Calculated properties

With r2SCAN meta-GGA, we obtain for AsCe$_{3}$Cl$_{2}$S$_{5}$ [Cc] a formation energy of -2.0 eV per atom.
With r2SCAN+U, we obtain for CaFeO$_{6}$Sn$_{2}$ [P4$_{2}$/nmc] a mean Bader basin volume (Ca) of 11.3 Å³, a mean Bader basin volume (Fe) of 10.9 Å³, a mean Bader basin volume (Sn) of 9.7 Å³ and a mean Bader basin volume (O) of 12.8 Å³.
Calculations on LaZnTl [P63/mmc] with r2SCAN meta-GGA yield an electrons per atom (filled shells, Tl 6s) of 1.4, a band centre from the Fermi level (filled shells, Tl 6s) of -6.97 eV, an electrons per atom (filled shells, Tl 6p) of 2.7 and a band centre from the Fermi level (filled shells, Tl 6p) of -1.70 eV.
Calculations on LaCe2UO8 [Pmmm] with r2SCAN+U yield a formation energy of -3.7 eV per atom.
With r2SCAN+rVV10 shifted to the HSE06 gap, we obtain for Br$_{4}$I$_{2}$PaRb$_{2}$ [I4/mmm] an onset of direct absorption at 1 per μm of 4.37 eV, a calculated onset above band gap of 1.05 eV, an onset of direct absorption at 10 per μm of 5.73 eV, a direct absorption at 589 nm of 0.00 per μm and an efficiency of an ideal solar cell 0.5 μm thick by direct absorption of 0.0 %.
Calculations on AlI$_{4}$Na [Pnma] with HSE06 hybrid DFT yield a calculated band gap of 4.5 eV.
With r2SCAN+U, we obtain for Ba$_{3}$Np$_{2}$O$_{7}$ [I4/mmm] an energy above hull of 26 meV/atom and a density of 7.52 g/cm³.
Calculations on Tl2NiPd3Se6 [P-3m1] with HSE06 hybrid DFT yield a calculated least direct gap of 0.55 eV, a calculated band gap with spin-orbit coupling of 0.47 eV and a calculated least direct gap with spin-orbit coupling of 0.49 eV.
Calculations on Sc2Ni3PtSi4 [P-4m2] with r2SCAN meta-GGA yield an electrons per atom (filled shells, Si 3p) of 3.1 and a band centre from the Fermi level (filled shells, Si 3p) of -4.22 eV.
Calculations on Bi$_{2}$CSbSc$_{5}$ [P4/mmm] with r2SCAN meta-GGA yield a log moment slope with log volume of 2.80 and a hydrostatic bulk modulus of 75.8 GPa.
Calculations on CaPd$_{8}$Zn$_{4}$ [I4/mmm] with r2SCAN meta-GGA yield an interband ε2 (0.5 eV) of 60, an interband ε2 (0.75 eV) of 40, an interband ε2 (1 eV) of 32, an interband ε2 (1.25 eV) of 24, an interband ε2 (1.5 eV) of 22 and an interband ε2 (2 eV) of 17.
Calculations on O$_{2}$V [Pbca] with r2SCAN+U yield a shear modulus of 96.5 GPa, a Young's modulus of 252 GPa, a Poisson ratio of 0.30, a density of 4.47 g/cm³, a hydrostatic bulk modulus of 213 GPa and a universal anisotropy index of 0.25. In experiments on O2V (P21/c), the density is 4.65 g/cm³ (specific gravity). In experiments on O2V (monoclinic M1, P21/c), the bulk modulus is 194 GPa (single crystal, 300 K, single-crystal XRD equation of state).